Calculated properties

Ba2AlNbO6 [Fm-3m]
functional: SCAN+rVV10
E$_f$: -3.4 eV atom⁻¹

Lu-Ru-Ni compound Lu$_2$RuNi$_3$ [R$\bar{3}$m, rhombohedral]
functional: r²SCAN
density of electronic states g(E) within roughly 0.2 eV on either side of the Fermi level: 0.908 states/eV per atom

potassium dithiomolybdate (K$_2$MoO$_2$S$_2$) [C2/c, monoclinic]
functional: SevenNet-l3i5 (machine-learned potential)
remark: without LO-TO splitting
top zone-centre optical mode: 828 cm⁻¹

LaIrNi [P-6m2]
functional: HSE06
remark: doubtful: it includes the strain energy of another functional's geometry
E$_f$: -0.5 eV atom⁻¹

Mo2 Te8 Ti1 W1 [Pmm2, orthorhombic]
functional: rVV10
lowest zone-centre optic mode frequency (negative when imaginary): 21.92 cm⁻¹

ZrPbO$_4$ (zirconium lead oxide) [I4$_1$md, tetragonal]
functional: evGW0@r²SCAN
computed E$_{gap}$: 1.9 eV

InAlPAs [Pmm2, orthorhombic], +3% biaxial strain in the (001) plane, other dimensions held
functional: PBEsol
ΔE vs. the undeformed cell: 19.64 meV atom⁻¹
⟨σ$_∥$⟩ (tension positive): 4.125 GPa

Al-La-Y compound AlLa$_2$Y [P4/mmm, tetragonal]
functional: LDA
atomic volume: 29 Å³/atom

AcScTeO$_6$ [P312, trigonal], -1% uniaxial strain along [0001]
functional: HSE06
remark: without LO-TO splitting
top zone-centre optical mode: 723 cm⁻¹

VCoGe (vanadium cobalt germanide) [P6$_3$/mmc, hexagonal], -0.8% biaxial strain in the (0001) plane
functional: r²SCAN
computed E$_{gap}$: 0.0 eV

Ti$_3$C$_2$N [P$\bar{3}$m1, trigonal]
functional: HSEsol+SOC
density of electronic states g(E) within roughly 0.2 eV on either side of the Fermi level: 0.164 states/eV per atom

Ta2GeC [P63/mmc]
functional: MACE-MPA-0 (machine-learned potential)
B$_0$: 229 GPa

Ga$_3$BP$_4$ [Amm2, orthorhombic]
functional: PBEsol
E$_f$: -0.3 eV atom⁻¹

BaPdCuSi (barium palladium copper silicide) [R3m, rhombohedral]
functional: PET-MAD-S 1.6 (machine-learned potential)
remark: without LO-TO splitting
top zone-centre optical mode: 302 cm⁻¹

Ag$_2$CdSnBr$_6$ (silver cadmium tin bromide) [R3, rhombohedral]
functional: PBEsol
m$_h$* (harmonic average over directions): 0.945 m_e
G$_{Hill}$: 7.03 GPa
VRH-averaged elastic modulus E: 19.88 GPa
elastic constant C$_{11}$: 47.73 GPa
elastic constant C$_{12}$: 33.26 GPa

Ti$_8$CN [Fm$\bar{3}$m, cubic]
functional: vdW-DF-cx
E$_f$: -0.6 eV atom⁻¹

In$_4$Se$_3$S [R3m, rhombohedral], +1% uniaxial strain along [11-20], other dimensions held
functional: r²SCAN+D3(BJ)
remark: without LO-TO splitting
top zone-centre optical mode: 264 cm⁻¹

tungsten triselenide (WSe$_3$) [P2$_1$/c, monoclinic]
functional: vdW-DF2
remark: doubtful: it includes the strain energy of another functional's geometry
E$_f$: 0.0 eV atom⁻¹

In$_5$As$_4$Sb [R3m, rhombohedral], at 2 GPa
functional: r²SCAN+D4+SOC
atomic volume: 29 Å³/atom

Mg2ZnN2 [I4/mmm], +2% uniaxial strain along [100]
functional: PBEsol
ΔE vs. the undeformed cell: 3.323 meV atom⁻¹
uniaxial normal stress (compression negative): 4.536 GPa

InGaP$_2$ (indium gallium phosphide) [Cm, monoclinic]
functional: PBEsol
E$_f$: -0.3 eV atom⁻¹

KHg2InSe4 [I222]
functional: r²SCAN+rVV10
atomic volume: 30 Å³/atom

Cu-Al-Sn compound CuAlSn [F$\bar{4}$3m, cubic]
functional: r²SCAN
E$_f$: 0.0 eV atom⁻¹

LaTeO$_3$F [P$\bar{1}$, triclinic], +1% uniaxial strain along [100]
functional: HSE06
computed E$_{gap}$: 5.0 eV

Zr-Ir-Rh-Al compound Zr$_3$Ir$_2$RhAl$_3$ [P$\bar{6}$2m, hexagonal]
functional: PBEsol
atomic volume: 17 Å³/atom

Sn$_9$Si (tin silicide) [R3m, rhombohedral], +3% biaxial strain in the (0001) plane
functional: GFN1-xTB (tight binding)
remark: without LO-TO splitting
top zone-centre optical mode: 317 cm⁻¹

TiSnSSe$_3$ [P3m1, trigonal], at 1.5 GPa
functional: rVV10
atomic volume: 23 Å³/atom

BaSn2O3 [C2/c]
functional: vdW-DF2
atomic volume: 23 Å³/atom

CdI2-type tin(IV) selenide
functional: r²SCAN+D3(BJ)
atomic volume: 26 Å³/atom
experiment: volume 25.64 Å³/atom (diffraction)

Rb2ZrCl4Br2 [I4/m]
functional: PET-OMat-S+D3(BJ) (machine-learned potential)
atomic volume: 31 Å³/atom

ScSI [R-3m]
functional: r²SCAN+D3(BJ)
lowest zone-centre optic mode frequency (negative when imaginary): 53.17 cm⁻¹

lutetium orthovanadate (LuVO$_4$) [P2/c, monoclinic]
functional: LDA
E$_f$: -3.3 eV atom⁻¹